Simulation summary

| compound | symmetry | case | experimental value | theory | remark | result |
|---|---|---|---|---|---|---|
| Sr7CrTa4V4O24 | Pc | - | - | r2SCAN+U | - | cell volume per atom 12.5 Å³/atom |
| CaNiO3 | Pnma | - | - | r2SCAN+U | - | theoretical density 4.43 g/cm³; ΔE vs. competing phases 18 meV per atom |
| MnHfO3 | R-3 | - | - | r2SCAN+U | - | calculated direct band gap 4.04 eV |
| ScSF | P42/mmc | - | - | r2SCAN meta-GGA | - | ion-clamped dielectric constant (r²SCAN) 5.14 |
| CsGa4O(OH)3F8 | Pm | - | - | r2SCAN meta-GGA | - | E_form -2.35 eV atom⁻¹ |
| LiZrIrSi | F-43m | - | - | DFT (PBEsol) | - | rigidity modulus 79 GPa; elastic modulus (E) 206 GPa |
| WOsIr2 | Cmcm | - | - | r2SCAN, from the Fermi surface | - | average unscreened plasma frequency 4.46 eV |
| BaAu2O4 | I41/a | - | volume 15.14 Å³/atom (diffraction) | r2SCAN meta-GGA | - | cell volume per atom 15.4 Å³/atom |
| La2Nb3Si4 | Pnma | - | - | r2SCAN meta-GGA | - | E_form -0.72 eV atom⁻¹ |
| Y4Rh3Pt9 | Pm-3n | - | - | r2SCAN meta-GGA | - | E_form -0.93 eV atom⁻¹ |
| Hf2TiN3 | I4/mmm | - | - | r2SCAN meta-GGA | - | cell volume per atom 11.0 Å³/atom |
| Ti9N7 | C2/m | - | - | r2SCAN meta-GGA | - | theoretical density 5.17 g/cm³; ΔE vs. competing phases 24 meV per atom; cohesive energy 6.50 eV atom⁻¹; N(EF) 0.48 per eV per atom |
| KSi3As3 | Pbam | - | - | r2SCAN meta-GGA | - | theoretical density 3.23 g/cm³; ΔE vs. competing phases -53 meV per atom; cohesive energy 3.69 eV atom⁻¹ |
| CaLaLuO4 | Pnma | - | - | PBE0 | - | calculated Eg 5.33 eV |
| MnPd | P4/mmm | spin polarisation off | MnPd (Pm-3m): volume 15.63 Å³/atom (diffraction) | r2SCAN meta-GGA | - | cell volume per atom 13.2 Å³/atom |
| NaTaS2 | P63/mmc | - | - | r2SCAN meta-GGA | - | E_form -1.36 eV atom⁻¹ |
| LaMgBePN4 | P31 | - | - | r2SCAN meta-GGA | - | K0 169 GPa |
| Ba4CaPt2In | I4/mcm | - | - | r2SCAN meta-GGA | - | calculated Eg 0.00 eV |
| Cd30SnSe21S11 | Cm | - | - | r2SCAN+rVV10 | - | E_form -0.71 eV atom⁻¹ |
| GaO | Pbca | (0 0 1) surface plane, on: cation | - | r2SCAN meta-GGA | - | ΔE_ads(H2O) at a metal/metalloid cation site -1.48 eV; ΔE_ads(NH3) at a metal/metalloid cation site -1.72 eV; H2O adsorption energy minus NH3 adsorption energy on a metal/metalloid cation 0.24 eV |
| Ca15Eu(O2)16 | Amm2 | - | - | r2SCAN meta-GGA | the magnetic order is undecided | net spin moment 0.15 μB per atom |
| SmPt2Ge | Pnma | (1 0 1) surface plane | - | DFT-LDA | - | workfunction 3.37 eV |
| NaPd3 | Pm-3m | - | - | r2SCAN meta-GGA | - | cell volume per atom 15.6 Å³/atom |
| TiV5C3 | C2/m | (2 0 -1) surface plane | - | r2SCAN+rVV10 | - | surface energy per unit area 3.29 J/m2 |